First-principles data

| Compound | Space group | Case | experiment | Functional | Remark | Result |
|---|---|---|---|---|---|---|
| SnSi4C5 | I-4, #82 | - | - | PBEsol | - | E_form -0.04 eV atom⁻¹ |
| Hf3Ti3Mo2Ga4 | C2/m | - | - | PBEsol | - | E_form -0.43 eV atom⁻¹ |
| YZr3 | P6_3/mmc, #194 | - | - | r²SCAN+SOC | - | theoretical VBM–CBM gap 0.00 eV |
| TaV2Ru3Co3Pt3 | P-1 | - | - | LDA | doubtful: it includes the strain energy of another functional's geometry | E_form -0.34 eV atom⁻¹ |
| In4NP3 | R3m | +2% biaxial strain in the (0001) plane | - | BLYP | doubtful: the average over energy may be far from the value at the Fermi level itself, and can even change the other way | density of states N(E) averaged over approximately EF ± 0.2 eV 0.057 states/eV per atom |
| Zn4SSe2Te | I-42m, #121 | - | - | PET-OMAD-S (machine-learned potential) | - | C44 38.88 GPa; νH 0.305; longitudinal sound velocity vl (polycrystalline) 4.302 km/s; polycrystalline transverse sound velocity 2.278 km/s; Debye temperature from elastic wave velocities 267.3 K |
| molybdenum diselenide | Pa-3, #205 | - | - | PBEsol | - | density of states N(E) averaged over approximately EF ± 0.4 eV 0.620 states/eV per atom; electron spin polarization in an energy window around EF -12.38 %; maximum zone-centre vibrational frequency of the computational cell 220.8 cm⁻¹; maximum atom-resolved spin moment 1.536 Bohr magnetons |
| Cd3Se2Te | Pmm2, #25 | - | - | PBEsol | - | V/N 30.0 Å³/atom |
| SnGeS4 | I-4, #82 | - | - | LDA | doubtful: it relaxed to a cell whose proportions differ from the given one's by over 8% | C13 28.99 GPa; C33 51.73 GPa; C44 27.01 GPa; νH 0.254; longitudinal sound velocity vl (polycrystalline) 3.419 km/s; polycrystalline transverse sound velocity 1.965 km/s |
| TiW5Si4 | P4/mmm, #123 | - | - | BEEF-vdW | - | theoretical VBM–CBM gap 0.00 eV |
| quicklime | - | -1.6% isotropic strain within the (111) plane | unstrained CaO (Fm-3m): refractive index = 1.838 (free lime in clinker); unstrained CaO (NaCl type, Fm-3m): electronic permittivity = 3.28 | PBEsol | - | lowest optical phonon frequency at Γ (imaginary shown as negative) 288.0 cm⁻¹; mean clamped-ion dielectric constant 3.870; static refractive index n(0) averaged over directions 1.967; signed birefringence (nε − nω) 0.012 |
| Pt6SnPb5 | R32, #155 | -2.25% (0001) biaxial strain, out-of-plane dimension fixed | - | PBEsol | without LO-TO splitting | highest phonon wavenumber at q = 0 (without LO–TO splitting) 184 cm⁻¹ |
| PtSeTe | P3m1, #156 | - | - | r²SCAN+rVV10 | without LO-TO splitting | highest phonon wavenumber at q = 0 (without LO–TO splitting) 194 cm⁻¹ |
| SrCaPt3Zn | R3m, #160 | at a pressure of 20 GPa | - | LDA (VWN) | - | theoretical VBM–CBM gap 0.00 eV |
| HfSn2GeO8 | Cmm2, #35 | - | - | SevenNet-l3i5 (machine-learned potential) | - | E_form -2.07 eV atom⁻¹ |
| K2Na2MgZn3P4 | Fmm2 | +3% uniaxial strain along [100], other dimensions held | - | PBEsol+U | - | theoretical min. direct gap 1.002 eV |
| PbSi7 | Cm, #8 | - | - | PBEsol | - | density of states N(E) averaged over approximately EF ± 0.2 eV 0.062 states/eV per atom |
| Li2Ta2SeS3 | P3m1 | - | - | r²SCAN+rVV10+SOC | - | V/N 16.0 Å³/atom |
| B19 MoIr | Pmma | - | volume = 14.64 Å³/atom (diffraction) | PET-OMAD-S (machine-learned potential) | - | V/N 14.5 Å³/atom |
| MgCdZnO3 | Imm2, #44 | - | - | HISS+SOC | - | theoretical VBM–CBM gap 3.11 eV |
| Ti4TaV3C4 | R3m, #160 | - | - | r²SCAN+SOC | - | density of states N(E) averaged over approximately EF ± 0.4 eV 0.747 states/eV per atom |
| aluminum monoxycarbide | I-42d, #122 | uniaxially strained by -2% along [100] | - | r2SCAN | - | V/N 11.1 Å³/atom |
| InHgBi2P2 | Pm | - | - | PBEsol | without LO-TO splitting | highest phonon wavenumber at q = 0 (without LO–TO splitting) 231 cm⁻¹ |
| Ti3IrCo2 | P4/mmm | - | - | r2SCAN | - | theoretical VBM–CBM gap 0.00 eV |